First-principles data

DFT-LDA gives InGa2Al3Se3S3 [P31m] an average volume per atom of 23 Å³ per atom. PET-OMat-S (machine-learned potential) gives Sr2Se3 [I41md] (at 4 GPa) an average volume per atom of 26 Å³ per atom. DFT (r2SCAN) gives V3Ni2 [I4/mmm] (uniaxial [001] strain of +1%) an average volume per atom of 12 Å³ per atom. DFT-LDA predicts that B4 magnesium selenide (biaxial ε_∥ = -1.2%, (10-10) plane) has an average volume per atom of 26 Å³ per atom. hybrid DFT (HSE06) predicts that LaZnAs [P63/mmc] has an average volume per atom of 23 Å³ per atom. SCAN+rVV10 predicts that barium cyanamide [R-3m] has an average volume per atom of 20 Å³ per atom. DFT (r2SCAN) predicts that brownmillerite Sr2In2O5 (biaxial ε_∥ = -2.4%, (100) plane) has an average volume per atom of 15 Å³ per atom. Measurements on unstrained Sr2In2O5 (Ima2) find a volume of 15.46 Å³/atom (diffraction). hybrid DFT (HSE06) gives Y4NS3 [I4/mmm] an average volume per atom of 19 Å³ per atom. hybrid DFT (HSE06) gives Ti2TaVC2 [Cm] an average volume per atom of 13 Å³ per atom. r²SCAN+D3(BJ) gives 1T-vanadium diselenide [P-3m1] an average volume per atom of 20 Å³ per atom. DFT (r2SCAN) gives Ga2AlAsSb2 [I-4m2] (uniaxial [110] strain of -2%) an average volume per atom of 22 Å³ per atom. PET-OMAD-S (machine-learned potential) predicts that Pb5S4Se [I4/mmm] has an average volume per atom of 26 Å³ per atom. PET-OMAD-S (machine-learned potential) predicts that ZnTe [P63mc] has an average volume per atom of 28 Å³ per atom. When ZnTe (F-43m) is measured, the volume is 28.22 Å³/atom (diffraction). PET-OMat-S (machine-learned potential) gives Zr3VP4 [P3m1] an average volume per atom of 17 Å³ per atom. vdW-DF3-opt2 gives In4SbPBi2 [I-4] an average volume per atom of 34 Å³ per atom. PET-OMAD-S (machine-learned potential) predicts that MoPt2-type WPt2 (at 4 GPa) has an average volume per atom of 15 Å³ per atom. DFT (r2SCAN) predicts that CuAu-ordered GaAlAs2 [P-4m2] (biaxial ε_∥ = -0.75%, (100) plane) has an average volume per atom of 23 Å³ per atom. DFT (r2SCAN) gives CaScCuTe3 [P21/m] an average volume per atom of 27 Å³ per atom. DFT (r2SCAN) predicts that Li2RaSnSe4 [I-42m] has an average volume per atom of 28 Å³ per atom. HSE06+D3(BJ) gives tellurium disulfide [C2] an average volume per atom of 25 Å³ per atom. PET-OMat-S (machine-learned potential) gives In5PAsSb3 [R3m] an average volume per atom of 33 Å³ per atom. SCAN gives Cs2K2OCl2 [I4/mmm] an average volume per atom of 33 Å³ per atom. DFT (PBEsol) predicts that TiGe [P4/mmm] has an average volume per atom of 15 Å³ per atom. DFT (PBEsol) predicts that Hf2TiRh [P4/mmm] has an average volume per atom of 18 Å³ per atom.